ZnInNO (space group #29), (1 0 0) surface plane, d<sub>slab</sub> = 5.9 Å; SOGGA (remark: doubtful: it includes the strain energy of another functional's geometry); surface energy γ 1.06 J/m2
TaPt<sub>2</sub> (space group #62), (0 0 1) surface plane, d<sub>slab</sub> = 17.0 Å; HSE06; electronic density of states near the Fermi level (within about 0.2 eV) 0.353 states/eV per atom
Ba<sub>3</sub>Ti<sub>3</sub>PO<sub>8</sub> (space group #1), intermediate pair configuration; PBEsol; calculated largest spacing between adjacent energy levels near the Fermi level 0.596 eV; calculated HOMO-LUMO energy gap ΔE<sub>HL</sub> 0.596 eV
CaCoNiGe<sub>2</sub> (space group #119), neutral vacant Co site (Va<sub>Co</sub>), relative to the pure elements, supercell of 25 atoms; PET-OMat-S (machine-learned potential); ΔE<sub>f</sub> 0.52 eV
CrRh<sub>2</sub>Se<sub>4</sub> (space group #2), neutral vacant Se site (Va<sub>Se</sub>) (4-fold site), periodic cell with 28 atoms; r2SCAN; average outward displacement of the defect's nearest neighbors -0.011 angstrom; maximum host-atom displacement 0.121 angstrom
Sc2O3 (space group R-3c); MACE-MPA-0 (machine-learned potential); isotropic shear modulus μ (Hill approximation) 83.25 GPa; E<sub>Hill</sub> 213.5 GPa; elastic modulus C<sub>11</sub> 299.1 GPa; elastic modulus C<sub>12</sub> 133.4 GPa; elastic modulus C<sub>13</sub> 97.59 GPa; elastic modulus C<sub>33</sub> 234.1 GPa [experiment: Sc2O3 (Ia-3): Young's modulus = 227.6 GPa (sonic resonance); Sc2O3 (cubic, Ia-3): shear modulus = 90 GPa (293 K)]
Rh<sub>4</sub>Al (space group #87); r2SCAN; lattice parameter a 5.980 angstrom; c lattice constant 3.827 angstrom; calculated density 10.64 g cm⁻³; average nearest-neighbour interatomic distance 2.654 angstrom; shortest interatomic distance 2.654 angstrom
Sc<sub>2</sub>Pd<sub>2</sub>Ga (space group #71), (1 0 0) surface plane, d<sub>slab</sub> = 8.5 Å; PBEsol; surface energy γ 1.62 J/m2